Calculated properties

Experimentally, Ag2CdSiS4 (Pmn21) has a band gap of 2.56 eV (powder, diffuse reflectance). Ag2CdSiS4 [No. 31] was studied in HSE06, where its calculated energy gap equals 2.24 eV. ordered NaLiMg0.5Zn0.5Te2 [No. 8] (under uniaxial strain of +3.6% in the [010] direction, other dimensions fixed) was studied in GGA-PBEsol, where its calculated energy gap equals 1.00 eV. barium lanthanum nitride (BaLaN) [No. 129] was studied in optB88-vdW, where its calculated energy gap equals 0.00 eV. Within PBEsol+SOC, the Ru-Co-Ni compound RuCoNi [No. 156] is found to have a calculated energy gap of 0.00 eV. Within HSE06, CoTeCl [No. 12] is found to have a calculated energy gap of 1.60 eV. ScAsO4 [No. 14] was studied in PBEsol0, where its calculated energy gap equals 4.47 eV. SnTe2 [Pa-3] (+3% biaxial strain in the (111) plane) was studied in r²SCAN, where its calculated energy gap equals 0.00 eV. Within HSE06+D3, C8H6Se2 [P21/c] is found to have a calculated energy gap of 3.25 eV.